We ran PET-OMat-S (machine-learned potential) on CuPd5 in R32, #155 and found that its volume is 14.8 Å³ per atom.
We ran PET-MAD-S 1.6 (machine-learned potential) on AgAlSe2 in P-4m2, #115 (+3% (001) biaxial strain) and found that its volume is 25.1 Å³ per atom. Measurements on unstrained AgAlSe2 (I-42d) find a volume of 23.83 Å³/atom (diffraction).
We ran PET-MAD-S 1.6+D3(BJ) (machine-learned potential) on WO3 in P6322, #182 and found that its volume is 11.7 Å³ per atom. Experiment gives WO3 (P21/c) a volume of 13.24 Å³/atom (diffraction).
When Cu10Au2In3Bi in Pmmm, #47 is calculated with MACE-MPA-0 (machine-learned potential), the volume is 15.7 Å³ per atom.
We ran rev-vdW-DF2 on GeAsSe in Pnna, #52 (+1.5% uniaxial strain parallel to [100]) and found that its volume is 26.0 Å³ per atom. Measurements on unstrained GeAsSe (Pnna) find a volume of 24.94 Å³/atom (diffraction).
When ScTe in P63/mmc, #194 (+1% (0001) biaxial strain) is calculated with MACE-MPA-0 (machine-learned potential), the volume is 25.7 Å³ per atom. When unstrained ScTe (P63/mmc) is measured, the volume is 24.71 Å³/atom (293 K, diffraction).
We ran PET-OMat-S (machine-learned potential) on Mg2RuCu in P4/mmm (+1% biaxial strain in the (110) plane) and found that its volume is 15.3 Å³ per atom.
We ran PBEsol on Hg3BeS4 in R3m, #160 and found that its volume is 22.5 Å³ per atom.
We ran vdW-DF-C09 on BiSb in R3m, #160 and found that its volume is 33.0 Å³ per atom.
When CoCuO4 in I41md is calculated with PBEsol, the volume is 9.0 Å³ per atom.
When Pt2ZnGe2 in P-3m1, #164 (at 6 GPa) is calculated with PET-MAD-S 1.6 (machine-learned potential), the volume is 16.2 Å³ per atom.
When Nb2ZrSeTe5 in P3m1 (+1.2% biaxial strain in the (0001) plane) is calculated with r²SCAN+D3(BJ), the volume is 27.4 Å³ per atom.
When Hg8Ge in I4/mmm, #139 is calculated with PET-MAD-S 1.6 (machine-learned potential), the volume is 24.8 Å³ per atom.
When hexagonal Mn3Ge in P63/mmc, #194 is calculated with r²SCAN, the volume is 14.1 Å³ per atom.
We ran rev-vdW-DF2 on VW3S2Se6 in P-6m2 and found that its volume is 19.8 Å³ per atom.
We ran PET-OMAD-S (machine-learned potential) on TiS in P-6m2 (+1.6% biaxial strain in the (11-20) plane) and found that its volume is 14.6 Å³ per atom. Experimentally, unstrained TiS (R-3m) has a volume of 14.86 Å³/atom (diffraction).